Q: What does vdW-DF2 give for kesterite Cu2ZnSnSe4 (remark: without LO-TO splitting)?
A: The highest-frequency Γ mode without LO–TO splitting is 188 cm-1.
In the lab, it shows a highest zone-centre phonon of 236 cm⁻¹ (powder, Raman).

Q: What does r2SCAN give for NbWSiC3 [P3m1, trigonal] ((10-10)-plane biaxial strain: -1.6%) (remark: without LO-TO splitting)?
A: The highest-frequency Γ mode without LO–TO splitting is 784 cm-1.

Task: estimate the PBEsol result for BaCu2Sb2 [P4/nmm, tetragonal] (remark: without LO-TO splitting).
Answer: highest-frequency Γ mode without LO–TO splitting 179 cm-1

Task: estimate the PBEsol result for In2GaBSb2As2 [Pmm2] (remark: without LO-TO splitting).
Answer: highest-frequency Γ mode without LO–TO splitting 533 cm-1

Task: estimate the HSE06 result for CdAlSbSe [R3m] (-2% biaxial strain in the (0001) plane) (remark: without LO-TO splitting).
Answer: highest-frequency Γ mode without LO–TO splitting 350 cm-1

Task: estimate the PET-OMAD-S (machine-learned potential) result for Al5N4P [Imm2, orthorhombic] (remark: without LO-TO splitting).
Answer: highest-frequency Γ mode without LO–TO splitting 766 cm-1

Q: What does r2SCAN give for In2Al2P3Sb [R3m, rhombohedral] (remark: without LO-TO splitting)?
A: The highest-frequency Γ mode without LO–TO splitting is 436 cm-1.

Q: What does r2SCAN give for In3GaAs3Sb [Pm, monoclinic] (constrained to the In3GaP3Sb lattice) (remark: without LO-TO splitting)?
A: The highest-frequency Γ mode without LO–TO splitting is 251 cm-1.

Q: What does PET-OMat-S+D3(BJ) (machine-learned potential) give for RhAlBr6 [C2, monoclinic] (remark: without LO-TO splitting)?
A: The highest-frequency Γ mode without LO–TO splitting is 305 cm-1.

Task: estimate the r2SCAN result for Au2GaAlO4 [Pnnm, orthorhombic] (remark: without LO-TO splitting).
Answer: highest-frequency Γ mode without LO–TO splitting 730 cm-1

Q: What does r2SCAN give for LuFCl2 [C2/c, monoclinic] (8 GPa) (remark: without LO-TO splitting)?
A: The highest-frequency Γ mode without LO–TO splitting is 541 cm-1.

Q: What does HSE06 give for Ru2NiAl3 [P-3m1] (+3% biaxial strain in the (0001) plane) (remark: without LO-TO splitting)?
A: The highest-frequency Γ mode without LO–TO splitting is 375 cm-1.

Q: What does vdW-DF-cx give for MoNi2Zn [P4/mmm, tetragonal] (remark: without LO-TO splitting)?
A: The highest-frequency Γ mode without LO–TO splitting is 285 cm-1.

Q: What does PET-MAD-S 1.6+D3(BJ) (machine-learned potential) give for SnS2 [R-3m] (-1.6% biaxial strain in the (0001) plane) (remark: without LO-TO splitting)?
A: The highest-frequency Γ mode without LO–TO splitting is 381 cm-1.
In the lab, unstrained SnS2 (P-3m1) shows a highest zone-centre phonon of 339 cm⁻¹ (single crystal, room-temperature far-infrared reflectivity).

Q: What does r2SCAN give for Pb3O4 [Pbam] (remark: without LO-TO splitting)?
A: The highest-frequency Γ mode without LO–TO splitting is 516 cm-1.
In experiments on Pb3O4 (minium, P42/mbc), the highest zone-centre phonon is 548 cm⁻¹ (powder, 295 K, micro-Raman).

Task: estimate the HSE06 result for CaIr2SiGe [I4mm] (remark: without LO-TO splitting).
Answer: highest-frequency Γ mode without LO–TO splitting 410 cm-1